Computed values

Compound; Symmetry; System; Method; Result; experiment
SO3; Ama2; -; r2SCAN+D3(BJ); V/N 12.5 Å3/atom; SO3 (Pna21): volume 14.49 Å³/atom (diffraction)
Sr3Al; P4/mmm, #123; -; DFT (LDA); lowest Γ-point phonon frequency excluding acoustic modes (imaginary reported as negative) 68.71 cm-1; -
Ag3InAl2Se6; I-42d, #122; -; hybrid DFT (HSE06); "calculated density 5.168 g cm⁻³; ⟨dNN⟩ 2.484 Å; unit-cell parameter a 6.053 Å; unit cell dimension c 33.90 Å"; -
Zr2MnNi2; Immm, #71; -; MACE-MPA-0 (machine-learned potential); formation energy -0.31 eV/atom; -
molybdenum oxydibromide; C2/m, #12; +2.4% biaxial strain in the (100) plane; r2SCAN+rVV10; "maximum distance from O to its first-shell neighbors 1.929 Å; perpendicular strain ε⊥ along the (100) normal -1.990 %"; -
In2B2P3Sb; R3m; -; DFT (r2SCAN); "calculated density 4.798 g cm⁻³; ⟨dNN⟩ 2.185 Å; unit-cell parameter a 3.818 Å; unit cell dimension c 38.32 Å; mean radius of the first coordination shell around the indium site 2.466 Å"; -
SnH3Cl; Cmc21; at 1 GPa; HSE06+D3; "unit-cell parameter a 7.499 Å; lattice constant b 5.492 Å; unit cell dimension c 8.223 Å; calculated density 3.083 g cm⁻³; ⟨dNN⟩ 1.854 Å; average nearest-neighbor distance at the 3-coordinate Sn site 1.684 Å"; -
ordered Cs0.5K1.5S; I-42d, #122; -; MACE-MPA-0 (machine-learned potential); formation energy -1.03 eV/atom; -
VMo2NbO8; P2/m, #10; -; DFT-PBEsol; density of states within about 0.4 eV of the Fermi energy 0.560 states/eV per atom; -
Fe2Ru9Cu; P4/mmm, #123; -; v2-sregTM; calculated Eg 0.00 eV; -
MnCr2SiSe6; R3, #146; -2% biaxial strain in the (0001) plane; MS-PBEl; magnetic moment per atom 1.10 μB/atom; -
Mg2Zn2S3Se; P3m1, #156; -; DFT (LDA); formation energy -1.14 eV/atom; -